tungsten(VI) oxide (P2₁/c, monoclinic) was studied in PBEsol, where its volume equals 13.6 Å³ per atom. Measurements on WO3 (P4/nmm) find a volume of 13.83 Å³/atom (diffraction).